DFT results

Pb2Hg2S3Se in R3m, no. 160 | PBE | crystal density 6.379 g/cc | mean nearest-neighbour (NN) spacing 2.695 Å | length of lattice vector a 4.293 Å | c lattice constant 48.49 Å | average of the 4 shortest interatomic distances from the Pb site 2.932 Å
Zn2SnGeO6 in R3, +2.4% biaxial strain in the (0001) plane | optB88-vdW | energy difference ΔE with respect to the unstrained lattice 13.87 meV per atom | average in-plane stress (tensile positive) 8.148 GPa
SnS, sheet, +3.2% uniaxial strain along a shortest lattice vector | PET-OMat-S (machine-learned potential) | lowest optical phonon frequency at Γ (imaginary shown as negative) 42.32 cm⁻¹
antifluorite Na2S in Fm-3m, no. 225 | PBEsol | enthalpy of formation -1.08 eV/atom [observed: formation enthalpy = -365 kJ/mol (298 K, thermochemical tables)]
ZrTi3Nb2N6 in P4/mmm, no. 123, +4.5% [100] uniaxial strain | r2SCAN | average volume per atom 10.6 A^3/atom
BiSbS3, free-standing 2D crystal, in-plane uniaxial ε = +0.75%, ⊥ shortest lattice translation | PBEsol | computed Eg (direct) 1.166 eV
Ti3Pt2NiGe3 in I-4m2, no. 119, +1.2% equibiaxial strain in (001) | PBE | average volume per atom 17.2 A^3/atom
MoFeB in Fmmm | r2SCAN | net spin moment 0.00 μB per atom
InGa5As3Bi3 in P3m1, no. 156 | LDA | average volume per atom 27.2 A^3/atom
InBSb2 in P3m1, no. 156, pressurized to 3 GPa | PBE | average volume per atom 25.0 A^3/atom
ordered Ge0.25Si0.75O2 in C2, no. 5, -1% equibiaxial strain in (001) | PBEsol | computed VBM–CBM gap 4.61 eV
Pb2SnZrO6 in P4/mmm, no. 123, pressurized to 12 GPa | revPBE | computed Eg (direct) 2.613 eV
Ru2Cu2Al in I4/mmm, no. 139 | PBE | average volume per atom 13.1 A^3/atom
IrNi5Cu2Al8 in Cmmm, no. 65, -1% equibiaxial strain in (001) | r2SCAN | density of states N(E) averaged over approximately EF ± 0.4 eV 0.342 states/eV per atom | energy difference ΔE with respect to the unstrained lattice 2.745 meV per atom | average in-plane stress (tensile positive) -3.703 GPa
Ni2Al5 in R-3m, no. 166, (0001) plane strained biaxially by +1.6%, remaining dimensions unchanged | EAM (force field) | energy difference ΔE with respect to the unstrained lattice 5.243 meV per atom | average in-plane stress (tensile positive) 3.540 GPa
ordered MoSe0.25Te1.75 in Pm, no. 6, +3% equibiaxial strain in (001) | rev-vdW-DF2 | length of lattice vector a 6.250 Å | unit-cell edge length b 3.610 Å | c lattice constant 13.76 Å | crystal density 7.252 g/cc | mean nearest-neighbour (NN) spacing 2.706 Å | d_min(Mo–first shell) 2.577 Å
Mo3ReS5Se3 in P3m1, no. 156, +3% [1-100] uniaxial strain | PBE+D3(BJ) | average volume per atom 18.5 A^3/atom
NiCu8Sb3 in I-4m2, -0.5% uniaxial strain along [001] | PBEsol | average volume per atom 14.0 A^3/atom
CeCuZn in Imm2, no. 44 | LDA | net spin moment 0.15 μB per atom
Ge2BiSb3Te8 in Cm, no. 8 | LDA | computed Eg (direct) 0.284 eV
LaYPt4Ga4 in P4mm, no. 99, -1% equibiaxial strain in (001) | PBEsol | energy difference ΔE with respect to the unstrained lattice 1.521 meV per atom | average in-plane stress (tensile positive) -1.455 GPa
NiMn in Amm2, no. 38, pressurized to 15 GPa | r²SCAN+rVV10 | density of states N(E) averaged over approximately EF ± 0.4 eV 0.918 states/eV per atom | largest local magnetic moment (spin contribution) 2.818 μB
RuFe in Cmmm, no. 65, pressurized to 4 GPa | PBE | density of states N(E) averaged over approximately EF ± 0.2 eV 1.300 states/eV per atom | ⟨vF⟩ 3.726 10⁵ m/s | spin polarization near EF 1.42 % | largest local magnetic moment (spin contribution) 2.588 μB
CuZnO2 in P3m1, no. 156 | PBE | enthalpy of formation -0.93 eV/atom